First-principles data

* cubic ordered Si0.375Ge0.625 in P-43m, No. 215: MACE-MPA-0 (machine-learned potential) cell volume per atom 22 A^3/atom
* rhombohedral Ge6Hf3Ni7Zr in R-3m, No. 166: SevenNet-l3i5 (machine-learned potential) cell volume per atom 14 A^3/atom
* trigonal AlGaInN3 in P3m1, No. 156: DFT (PBEsol) cell volume per atom 10 A^3/atom
* rhombohedral ordered Ga0.5Al0.5Sb0.75As0.25 in R3m, No. 160: DFT (PBE) cell volume per atom 29 A^3/atom
* C54 Si2Ti: DFT-LDA cell volume per atom 14 A^3/atom; vs expt.: volume = 14.14 Å³/atom (diffraction)
* monoclinic O8VW3 in Cm, No. 8: DFT (PBEsol) cell volume per atom 12 A^3/atom
* rhombohedral ordered Mg0.5Zn0.5SiO3 in R3, No. 146: DFT (PBE) cell volume per atom 9 A^3/atom
* tetragonal C2TaTi in P4/mmm, No. 123: r2SCAN meta-GGA cell volume per atom 11 A^3/atom